Computed values

Q: What does r2SCAN give for AlIn2N3 [Cc]?
A: The average of the 3 shortest interatomic distances from the In site is 2.155 angstrom.

Task: estimate the PBEsol result for W2MoSi6 [C222] (-0.5% biaxial strain in the (001) plane).
Answer: lattice parameter a 4.551 angstrom, lattice parameter b 7.890 angstrom, unit cell dimension c 6.611 angstrom, volumetric mass density 8.844 g/cm³, mean nearest-neighbor separation 2.558 angstrom and shortest W–neighbor distance in the first coordination shell 2.572 angstrom

Task: estimate the PBEsol result for Sr2PbNbO6 [P4/mmm].
Answer: ΔEf -2.4 eV atom⁻¹

Q: What does LDA give for In3LiO2 [R-3m, #166]?
A: The ΔEf is -0.9 eV atom⁻¹.

Q: What does LAK give for gamma-silicon nitride?
A: The calculated direct band gap is 4.453 eV.
When it is measured, the band gap is 5.05 eV (γ, spinel).

Q: What does LDA give for Zr2PbBaO6 [Fm-3m, #225]?
A: The calculated direct band gap is 2.941 eV.

Task: estimate the PET-OMat-S (machine-learned potential) result for SnSi6C7 [I-4m2, #119] (remark: without LO-TO splitting).
Answer: highest phonon wavenumber at q = 0 (without LO–TO splitting) 885 cm^-1

Q: What does PBE give for Ni2LaSi2 [I4/mmm, #139]?
A: The ΔEf is -0.8 eV atom⁻¹.

Task: estimate the rev-vdW-DF2 result for ZrCl4 (zirconium tetrachloride) [P2/c, #13] (uniaxial [010] strain of -4.5%).
Answer: calculated direct band gap 3.413 eV

Q: What does GW (G0W0 from PBE) give for GaAgSeTe [Cc, #9]?
A: The calculated band gap is 0.9 eV.

Q: What does AM05 give for GaH2F [P4/mmm]?
A: The DOS near EF (about ±0.2 eV) is 0.062 states/eV per atom.

Q: What does PBE give for MgNaAs [P4/nmm, #129] (uniaxial [001] strain of +0.75%) (remark: without LO-TO splitting)?
A: The highest phonon wavenumber at q = 0 (without LO–TO splitting) is 304 cm^-1.

Q: What does r2SCAN give for Sn3GeSi2N8 [Pm, #6] (ε_biax = +0.75% in the (100) plane)?
A: The first-shell Ge bond distance (max.) is 1.887 angstrom and the perpendicular strain ε⊥ along the (100) normal is -0.576 %.

Q: What does PBEsol give for ordered Hf0.5Zr0.5O2 [Cmmm, #65]?
A: The ΔEf is -3.5 eV atom⁻¹.

Task: estimate the LDA result for a two-dimensional (2D) nanosheet of CrGeTe3 (chromium germanium telluride) (biaxially strained in plane by -1.2%).
Answer: maximum local spin moment 3.226 μB

Task: estimate the PBEsol result for InBN2 [P3m1, #156].
Answer: hole effective mass mh* harmonically averaged over directions 0.383 m_0

Q: What does LDA give for CdI2-type ferrous chloride (-3% (0001) biaxial strain, out-of-plane dimension fixed)?
A: The DOS near EF (about ±0.2 eV) is 0.713 states/eV per atom, the mean magnitude of the group velocity on the Fermi surface is 1.646 10⁵ m/s, the electron spin polarization in an energy window around EF is -100 % and the maximum local spin moment is 3.457 μB.
In the lab, unstrained FeCl2 (hexagonal, R-3m) shows an ordered moment of 4.4 μB (for Fe, neutron diffraction).

Q: What does HSE06@PBE give for HgCd5S5Se [P3m1, #156] (at 0.5 GPa)?
A: The calculated direct band gap is 1.292 eV.

Q: What does LDA give for NbWS3Te [P3m1]?
A: The DOS near EF (about ±0.2 eV) is 0.465 states/eV per atom.

Q: What does PBEsol give for alpha-molybdenum diboride [P6/mmm, #191]?
A: The average volume per atom is 9 Å³ per atom.
As measured, it has a volume of 8.36 Å³/atom (diffraction).

Q: What does PBE give for Nb3W3Zn4 [Amm2]?
A: The volumetric mass density is 11.50 g/cm³, the mean nearest-neighbor separation is 2.499 angstrom, the lattice parameter a is 3.431 angstrom, the lattice parameter b is 9.584 angstrom, the unit cell dimension c is 9.587 angstrom and the average of the 6 shortest interatomic distances from the Nb site is 2.654 angstrom.

Q: What does PBEsol give for NaPSeTe [P3m1, #156] (at 3 GPa)?
A: The volume strain εV is -8.324 %.

Task: estimate the PBEsol result for TaGeSi [I4mm, #107] (uniaxial [110] strain of +1%).
Answer: average volume per atom 15 Å³ per atom

Task: estimate the Stillinger-Weber (force field) result for Zn3HgS3Te [Cm, #8] (remark: without LO-TO splitting).
Answer: highest phonon wavenumber at q = 0 (without LO–TO splitting) 439 cm^-1

Q: What does PBE give for LiNbSO [P2221]?
A: The volumetric mass density is 3.809 g/cm³ and the mean nearest-neighbor separation is 2.109 angstrom.

Task: estimate the LDA result for TiZrHf2O8 [P-4m2, #115].
Answer: lattice parameter a 3.905 angstrom, unit cell dimension c 10.24 angstrom, volumetric mass density 6.639 g/cm³, mean nearest-neighbor separation 1.997 angstrom and shortest Zr–neighbor distance in the first coordination shell 2.032 angstrom

Task: estimate the PBEsol result for Mo3NbN4 [P2/m, #10].
Answer: DOS near EF (about ±0.2 eV) 0.475 states/eV per atom

Task: estimate the PBEsol result for NiSi (nickel monosilicide) [Pmmn, #59] (ε_biax = -2.4% in the (100) plane).
Answer: lattice parameter a 3.102 angstrom, lattice parameter b 3.179 angstrom, unit cell dimension c 4.570 angstrom, volumetric mass density 6.395 g/cm³, mean nearest-neighbor separation 2.278 angstrom and shortest Si–neighbor distance in the first coordination shell 2.278 angstrom
Experimentally, NiSi (Pmmn) has a = 3.021 Å (synchrotron powder XRD, on the paper's own axes). Experimentally, unstrained NiSi (Pnma) has a density of 5.92 g/cm³.

Task: estimate the PBEsol result for ordered Mg0.5Zn0.5O [Pmm2, #25].
Answer: lattice parameter a 3.005 angstrom, lattice parameter b 4.240 angstrom, unit cell dimension c 8.992 angstrom, volumetric mass density 5.290 g/cm³, mean nearest-neighbor separation 2.109 angstrom and shortest distance between zinc and a neighbouring atom 2.120 angstrom

Task: estimate the HSE06@PBE result for SiMoN2Br4 [Amm2].
Answer: calculated band gap 2.8 eV

Q: What does PET-OMAD-S (machine-learned potential) give for NbTaAsP [Pmm2, #25] (uniaxial [010] strain of -1.6%)?
A: The average volume per atom is 16 Å³ per atom.

Task: estimate the PET-OMat-S (machine-learned potential) result for AlGaLa2O6 [P4/mmm, #123].
Answer: bulk elastic modulus 183 GPa